Q: What does DFT (PBE) give for Ta2W3N5 in P-6m2?
A: The a is 2.910 Å and the lattice parameter c is 14.46 Å.

Q: What does DFT (PBEsol) give for B replacing C (B_C) in wurtzite silicon carbide (on 1 of 18 sublattice sites)?
A: The a is 3.090 Å, the lattice parameter c is 5.092 Å, the doped-site bond distance d_avg, averaged over the 4 nearest neighbours is 1.941 Å and the change in cell volume per atom is 1.238 %.

Task: estimate the DFT (PBEsol) result for Se replacing P (Se_P) (next to 3 Al and 1 Ga) in ordered Ga0.5Al0.5P in P3m1 (x_Se = 12.5%).
Answer: a 3.876 Å, lattice parameter c 6.359 Å, doped-site bond distance d_avg, averaged over the 4 nearest neighbours 2.527 Å and change in cell volume per atom 1.878 %

Task: estimate the DFT (PBE) result for a film with its surfaces parallel to the (001) planes of intermetallic AuGa (thickness ≈ 10 Å).
Answer: a 3.716 Å, cell parameter along the b axis 6.179 Å, nearest-neighbor distance averaged over all atoms 2.659 Å and thickness excluding van der Waals radii 8.648 Å

Q: What does DFT (PBEsol) give for IrNiSi2 (iridium nickel silicide) in Pmm2?
A: The a is 2.903 Å, the cell parameter along the b axis is 3.468 Å, the lattice parameter c is 4.929 Å, the density is 10.27 g/cm3, the nearest-neighbor distance averaged over all atoms is 2.357 Å and the minimum interatomic distance is 2.297 Å.

Q: What does DFT (PBEsol) give for In2AlGaO6 in R3?
A: The a is 5.209 Å and the lattice parameter c is 13.59 Å.

Task: estimate the DFT (PBEsol) result for MgZn2S3 in P3m1.
Answer: a 3.850 Å and lattice parameter c 9.479 Å

Task: estimate the PBE+D3(BJ) result for Fe2AsCl in P4mm.
Answer: a 3.449 Å, lattice parameter c 5.932 Å, density 5.226 g/cm3, nearest-neighbor distance averaged over all atoms 2.425 Å and mean layer spacing 5.932 Å

Q: What does DFT (PBE) give for tantalum digermanide in P6_222?
A: The a is 5.002 Å, the lattice parameter c is 6.811 Å, the density is 11.01 g/cm3, the nearest-neighbor distance averaged over all atoms is 2.685 Å and the minimum interatomic distance is 2.680 Å.
In the lab, it shows a = 4.958, c = 6.751 Å (CrSi2 type) and a density of 11.392 g/cm³ (CrSi2 type, X-ray density).

Task: estimate the PBE+D3(BJ) result for CdZnCl4 in C2/m.
Answer: a 11.82 Å, cell parameter along the b axis 3.684 Å, lattice parameter c 6.445 Å, density 3.851 g/cm3, nearest-neighbor distance averaged over all atoms 2.507 Å and ∠(a, c) of the conventional cell 100.9 deg

Task: estimate the rev-vdW-DF2 result for boron nitride in P-6m2.
Answer: a 2.511 Å, lattice parameter c 6.477 Å, density 2.331 g/cm3, nearest-neighbor distance averaged over all atoms 1.449 Å and mean layer spacing 3.238 Å
In the lab, it shows a = 2.504, c = 6.661 Å (α, hexagonal). In the lab, BN (phase not stated) shows a density of 2.2 g/cm³ (vapour-deposited, anisotropic).

Q: What does DFT (PBE) give for sodium tetraselenophosphate in P-42_1c?
A: The a is 7.371 Å and the lattice parameter c is 7.437 Å.

Q: What does rev-vdW-DF2 give for S replacing Se (S_Se) in silicon diselenide in C2/c (on 1 of 24 sublattice sites)?
A: The a is 11.12 Å, the cell parameter along the b axis is 5.949 Å, the lattice parameter c is 5.881 Å, the doped-site bond distance d_avg, averaged over the 2 nearest neighbours is 2.161 Å and the change in cell volume per atom is -0.538 %.

Q: What does r2SCAN meta-GGA give for S replacing As (S_As) (site 3 of 4) in GaAl5As6 (gallium aluminum arsenide) in Pmm2 (on 1 of 24 sublattice sites)?
A: The a is 4.018 Å, the cell parameter along the b axis is 12.00 Å, the lattice parameter c is 5.662 Å, the doped-site bond distance d_avg, averaged over the 4 nearest neighbours is 2.476 Å and the change in cell volume per atom is -0.430 %.

Task: estimate the r²SCAN+D3(BJ) result for S replacing Cl (S_Cl) in beryllium chloride in C2/c (on 1 of 20 sublattice sites).
Answer: a 7.287 Å, cell parameter along the b axis 9.780 Å, lattice parameter c 5.106 Å, doped-site bond distance d_avg, averaged over the 2 nearest neighbours 2.076 Å and change in cell volume per atom -0.294 %

Task: estimate the DFT (PBEsol) result for Ga2PAs in P3m1.
Answer: a 3.909 Å, lattice parameter c 6.448 Å, density 4.775 g/cm3, nearest-neighbor distance averaged over all atoms 2.382 Å and minimum interatomic distance 2.365 Å

Q: What does DFT (PBEsol) give for Al replacing Co (Al_Co) in Co3PdSi4 (cobalt palladium silicide) in R3 (on 1 of 12 sublattice sites)?
A: The a is 6.389 Å, the lattice parameter c is 7.934 Å, the doped-site bond distance d_avg, averaged over the 13 nearest neighbours is 2.624 Å and the change in cell volume per atom is 2.316 %.

Task: estimate the DFT (PBE) result for Ga3BAs4 in P-43m.
Answer: a 5.532 Å

Q: What does DFT (PBE) give for F substituting for C in HfTaC2 in R-3m (1 in 14)?
A: The a is 3.231 Å, the lattice parameter c is 15.90 Å, the doped-site bond distance d_avg, averaged over the 6 nearest neighbours is 2.460 Å and the change in cell volume per atom is 1.369 %.

Task: estimate the DFT (PBEsol) result for MgCo6Ge6 in P6/mmm.
Answer: a 4.993 Å, lattice parameter c 7.626 Å, density 8.206 g/cm3, nearest-neighbor distance averaged over all atoms 2.417 Å and average distance from Ge to its 6 nearest neighbors 2.448 Å
When it is measured, a = 5.071, c = 7.745 Å (diffraction).

Q: What does DFT (PBE) give for a film with its surfaces parallel to the (001) planes of intermetallic CuAuSn (thickness ≈ 13 Å)?
A: The a is 4.167 Å, the nearest-neighbor distance averaged over all atoms is 2.756 Å and the thickness excluding van der Waals radii is 10.61 Å.

Task: estimate the DFT (PBEsol) result for InAlAsSb in P3m1.
Answer: a 4.318 Å, lattice parameter c 7.083 Å, density 4.915 g/cm3, nearest-neighbor distance averaged over all atoms 2.558 Å and minimum interatomic distance 2.466 Å

Task: estimate the DFT (PBE) result for N replacing C (N_C) (next to 3 Si and 1 Ta) in TaSiC2 in P6_3mc (on 1 of 16 sublattice sites).
Answer: a 3.195 Å, lattice parameter c 11.19 Å, doped-site bond distance d_avg, averaged over the 4 nearest neighbours 2.011 Å and change in cell volume per atom -0.538 %

Q: What does r2SCAN meta-GGA give for CrVO3 (chromium vanadium oxide) in R3c (remark: not the ground state)?
A: The a is 5.031 Å, the lattice parameter c is 13.65 Å, the density is 5.025 g/cm3, the nearest-neighbor distance averaged over all atoms is 1.971 Å and the average distance from Cr to its 6 nearest neighbors is 2.010 Å.

Task: estimate the DFT (PBE) result for antifluorite rubidium selenide.
Answer: a 8.115 Å, density 3.106 g/cm3, nearest-neighbor distance averaged over all atoms 3.514 Å and average distance from Se to its 8 nearest neighbors 3.514 Å
In experiments on Rb2Se (Fm-3m), a = 8.01 Å (cubic) and the density is 3.22 g/cm³.

Q: What does DFT (PBE) give for ScAlO3 in R3c?
A: The a is 5.111 Å and the lattice parameter c is 13.32 Å.

Q: What does DFT (PBEsol) give for Ga substituting for Tl in Zr3Tl in Pm-3n (1 in 8)?
A: The a is 5.567 Å, the doped-site bond distance d_avg, averaged over the 12 nearest neighbours is 3.058 Å and the change in cell volume per atom is -0.931 %.

Q: What does DFT (PBE) give for zirconium nitride in I4/mmm?
A: The a is 3.249 Å, the lattice parameter c is 4.598 Å, the density is 7.199 g/cm3, the nearest-neighbor distance averaged over all atoms is 2.298 Å and the average distance from Zr to its 6 nearest neighbors is 2.298 Å.
In experiments on ZrN (B1, Fm-3m), the density is 7.3 g/cm³ (X-ray).

Q: What does DFT (PBE) give for D022 vanadium trialuminide?
A: The a is 3.773 Å and the lattice parameter c is 8.320 Å.
In experiments on VAl3 (I4/mmm), a = 3.78, c = 8.321 Å (D022).

Task: estimate the DFT (PBEsol) result for Sb replacing Pb (Sb_Pb) (next to 5 S and 1 Te) in Pb7S5Te2 in P-1 (on 1 of 14 sublattice sites).
Answer: a 4.308 Å, cell parameter along the b axis 7.398 Å, lattice parameter c 12.74 Å, doped-site bond distance d_avg, averaged over the 6 nearest neighbours 2.874 Å and change in cell volume per atom -0.663 %

Task: estimate the DFT (PBE) result for Li replacing Na (Li_Na) (site 2 of 2) in Na2AlInSi4O12 in C2 (on 1 of 4 sublattice sites).
Answer: a 9.804 Å, cell parameter along the b axis 8.917 Å, lattice parameter c 5.381 Å, doped-site bond distance d_avg, averaged over the 6 nearest neighbours 2.352 Å and change in cell volume per atom -0.821 %

Task: estimate the DFT (PBEsol) result for potassium hexafluoroplatinate(IV) in P-3m1 (remark: doubtful).
Answer: a 5.713 Å and lattice parameter c 4.522 Å
Experimentally, it has a = 5.76, c = 4.64 Å (trigonal).